Calculated properties

cubic rubidium germanium tribromide [Pm-3m] was studied in PBEsol, where its mean atomic volume equals 32.3 Å^3/atom. Experiment gives RbGeBr3 (Pna21) a volume of 34.80 Å³/atom (diffraction). tantalum disilicide [I4/mmm] was studied in PBE, where its mean atomic volume equals 14.7 Å^3/atom. Experimentally, TaSi2 (P6422) has a volume of 14.47 Å³/atom (diffraction). the indium scandium aluminum nitride InSc$_{2}$AlN$_{4}$ [P3m1] was studied in PBE, where its mean atomic volume equals 13.9 Å^3/atom. Ti3NiSi4 [Pm] was studied in PBEsol, where its mean atomic volume equals 13.7 Å^3/atom.